Simulation summary

formula	space group	case	theory	remark	result	measured
AuAg	Pmmn	-	HSE	-	density of states within about 0.2 eV of the Fermi level 0.217 states/eV per atom; mean Fermi velocity 12.69 10⁵ m/s	-
Zn2Cd4SeTe5	P3m1, no. 156	+1.5% biaxial strain in the (0001) plane	BEEF-vdW	-	energy relative to the unstrained cell 2.665 meV/atom; mean in-plane stress, positive in tension 0.950 GPa	-
BaZnO2	Cmcm	at 10 GPa	PET-OMat-S (machine-learned potential)	-	mean lattice thermal conductivity at 300 K 6.512 W/(m K); mean lattice thermal conductivity at 300 K with a single isotope of each element 6.578 W/(m K)	-
Ge2Si	P-3m1, no. 164	+1.5% biaxial strain in the (0001) plane	GFN1-xTB (tight binding)	-	volume 23.9 Å³/atom	-
MgAg2Cu	I4/mmm, no. 139	+2.4% biaxial strain in the (110) plane	r2SCAN+SOC	doubtful	energy relative to the unstrained cell 8.079 meV/atom	-
Be2SSe	P-4m2	-	G0W0+BSE	-	refractive index at 589 nm with excitons 2.400	-
Lu3InS	Pm-3m, no. 221	-	optB86b-vdW	-	density of states within about 0.2 eV of the Fermi level 0.466 states/eV per atom	-
Hg5ZnSe2Te4	P3m1, no. 156	-	Stillinger-Weber (force field)	without LO-TO splitting	top optical phonon 266 cm-1	-
LaGa6Pd	P4/mmm, no. 123	-	r²SCAN	doubtful: two programs disagree under PBEsol	lattice constant c 7.873 Å	a = 4.376, c = 7.923 Å (single crystal, single-crystal X-ray diffraction)
TiWGe	P4/nmm, no. 129	-	GGA-PBEsol	-	lowest optical phonon at the zone centre (negative if imaginary) 45.01 cm⁻¹	-
ordered MgSe0.25Te0.75	I-42m, no. 121	+1.6% biaxial strain in the (001) plane	r2SCAN+D4	-	mean electronic relative permittivity 4.831; long-wavelength refractive index (mean over directions) 2.198; birefringence (extraordinary less ordinary index) -0.009	-
GeSiC	P3m1, no. 156	-	GFN1-xTB (tight binding)	-	density of states within about 0.2 eV of the Fermi level 0.178 states/eV per atom	-